Simulation summary

Ca2Cu4InGa3 (P-4m2) by r2SCAN => volume 18 Å³/atom
Fe2Ni2Ir5 (C2/m) by r2SCAN => volume 13 Å³/atom
InUI6 (R-3) by r²SCAN+U => volume 42 Å³/atom
LiAgBr3 (Cc) by r²SCAN+rVV10 => volume 25 Å³/atom
C3H5N7O5 (P2_1) by r²SCAN+rVV10 => volume 9 Å³/atom; vs lab value: volume = 9.74 Å³/atom (90 K, diffraction)
LaRu3Si2 (P6/mmm) by r2SCAN => volume 17 Å³/atom; vs lab value: LaRu3Si2 (P63/m): volume = 16.55 Å³/atom (diffraction)
Ca2Mg2GeSi (P4mm) by r2SCAN => volume 23 Å³/atom
Y2MoMnSi2C (Cm) by r2SCAN => volume 17 Å³/atom
Ca3NiCl8 (R-3m) by r²SCAN+U+rVV10 => volume 26 Å³/atom
Sc11Ag4Zn9 (Cmmm) by r2SCAN => volume 19 Å³/atom
BaTe3 (Pmma) by r²SCAN+rVV10 => volume 37 Å³/atom
VFe4Ga (Cmmm) by r2SCAN => volume 12 Å³/atom